First-principles data

Cd4ZnS4Se (R3m); vdW-DF-C09; calculated E_gap 1.14 eV
Si6CSn4Ge (P1), -1% biaxial strain in the (010) plane; HSE06 hybrid DFT; calculated E_gap 0.34 eV
intermetallic Al2Ni (I4/mcm, #140); HSE06 hybrid DFT; calculated E_gap 0.00 eV
intermetallic CeAu2Ga2 (I4/mmm, #139); r²SCAN+SOC; calculated E_gap 0.00 eV
titanium vanadium oxide (Ti3VO8) (Immm, #71), +1.5% biaxial strain in the (100) plane, other dimensions held; PBEsol+DMFT; calculated E_gap 0.45 eV
2H delafossite AlAgO2, +4.5% shear strain between [0001] and [11-20]; GLLB-SC; calculated E_gap 2.67 eV [experimental value: unstrained AlAgO2 (Pna21): band gap = 2.95 eV (powder)]
TiCaP2O8 (C2/m, #12), +3.6% biaxial strain in the (100) plane, other dimensions held; CAM-B3LYP; calculated E_gap 7.12 eV
CTe2 (P4_2/mnm, #136); r²SCAN+D4; calculated E_gap 0.94 eV
wurtzite ZnTe (P63mc); DFT-LDA; calculated E_gap 1.37 eV [experimental value: ZnTe (P63mc): band gap = 2.3 eV (nanostructure, micro-photoluminescence of single nanowires at room temperature)]
Bi2HoO4I (P4/mmm, #123); HSE06 hybrid DFT; calculated E_gap 2.40 eV
B2S2O9 (C2, #5); DD-RSH-CAM; calculated E_gap 12.36 eV
yuanjiangite (SnAu), -1.5% uniaxial strain along [0001]; PBEsol+D3(BJ)+SOC; calculated E_gap 0.00 eV [experimental value: unstrained SnAu (B8_1, P63/mmc): band gap = 0 eV (a metal, no gap)]
Al4CdSb4Se (R3m, #160); HSE06 hybrid DFT; calculated E_gap 1.56 eV
ordered In0.75Ga0.25P0.5Sb0.5 (Amm2, #38); r2SCAN meta-GGA; calculated E_gap 0.00 eV
TaNbPt14 (P-1); r²SCAN+rVV10; calculated E_gap 0.00 eV
ordered Si2.5Sn1.5C (Cm, #8), +2% uniaxial strain along [010], other dimensions held; r2SCAN meta-GGA; calculated E_gap 0.00 eV
Mo4ZrN4 (I4/m); r²SCAN+SOC; calculated E_gap 0.00 eV
anti-K2NiF4-type Ca4As2O, -1.5% biaxial strain in the (100) plane; GGA-PBEsol; calculated E_gap 1.00 eV
cesium lead telluride (Cs2PbTe2) (Ibam, #72), +2.4% biaxial strain in the (001) plane; HSE06 hybrid DFT; calculated E_gap 2.07 eV
lanthanum cobalt platinum silicide (LaCoPtSi2) (P4/nmm, #129), spins ferromagnetic; DFT-LDA; calculated E_gap 0.00 eV
intermetallic HgSnBi2 (Fm-3m, #225), at 4.5 GPa; revTPSS; calculated E_gap 0.00 eV
Nb2VS4Te2 (P3m1); HSE06+D3(BJ); calculated E_gap 0.00 eV
BaCaCd4As4 (Cmmm); AK13; calculated E_gap 0.76 eV
GeSb2Te4, 2D sheet, -2% uniaxial strain along a shortest lattice vector; HSE06@PBE (remark: doubtful: the k-points may have missed a band edge, or a crossing of bands); calculated E_gap 0.60 eV